Simulation summary

rhombohedral InGaAsSb (R3m), (11-20) surface plane, film thickness 4.4 Å; DFT-PBE; surface energy per unit area 0.35 J/m^2
cubic Al3InN4 (P-43m), neutral N interstitial, 32-site supercell, all Δμ = 0 relative to the elemental phases; DFT-PBE; defect formation energy 3.89 eV
monoclinic K2TaNbO6 (Pm), neutral vacant O site (site 3 of 5), 30-site supercell, all Δμ = 0 relative to the elemental phases; DFT-PBEsol (remark: doubtful); defect formation energy 5.33 eV
MnFe5 (P2/m); MACE-MPA-0 (machine-learned potential); formation enthalpy 0.04 eV atom⁻¹
orthorhombic Sb4Se5S (Pmn21); PBE+D3(BJ); volume per atom 26.0 Å³/atom
trigonal In3GaSe2S2 (P3m1); PBE+D3(BJ); lattice parameter a 3.881 Å; unit-cell parameter c 16.33 Å
orthorhombic B3As2Sb (Imm2), (100) surface plane, film thickness 6.9 Å; HSE06@PBE; ionization potential (IP) 5.47 eV
monoclinic Y2O3 (C2/m); DFT-PBEsol; volume per atom 13.5 Å³/atom; vs experiment: Y2O3 (Ia-3): volume 14.81 Å³/atom (diffraction)
rhombohedral Hf5CN4 (R-3m), O-for-N substitution (site 1 of 2), x_O = 25%; DFT (r2SCAN); D(E) averaged from about 0.4 eV below to about 0.4 eV above EF 0.307 states/eV per atom
cubic TaFe2 (Fd-3m), vanadium-for-Ta substitution, 1/8 substitution; DFT (r2SCAN); D(E) averaged from about 0.4 eV below to about 0.4 eV above EF 0.872 states/eV per atom; spin polarization around the Fermi energy 15.25 %; total spin moment ms of the cell 31.33 μB; maximum spin magnetic moment on a single atom 2.098 μB
monoclinic HfWO4 (P21/c); PET-OMat-S (machine-learned potential) (remark: without LO-TO splitting); highest-frequency Γ mode without LO–TO splitting 755 cm^-1
TiCrFe2S4 (P2/m); LAK (remark: doubtful: the average over energy may be far from the value at the Fermi level itself, and can even change the other way); spin polarization around the Fermi energy -83.86 %
rhombohedral Y4AgHg2In (R-3m), (11-20) surface plane, film thickness 7.8 Å; r²SCAN+rVV10 (remark: doubtful: it includes the strain energy of another functional's geometry); surface energy per unit area 1.16 J/m^2
orthorhombic Cd8SSeTe6 (Pmm2); HSE06@PBE; calculated largest gap near EF 1.100 eV; calculated HOMO-LUMO gap 1.100 eV
monoclinic Ge2SiP3 (Cm), free-standing 2D crystal, number of layers: 2; PBE+D3(BJ); ionization potential (IP) 5.01 eV
monoclinic TiSnS4 (P2/m), free-standing 2D crystal, number of layers: 2; vdW-DF; electron affinity 6.53 eV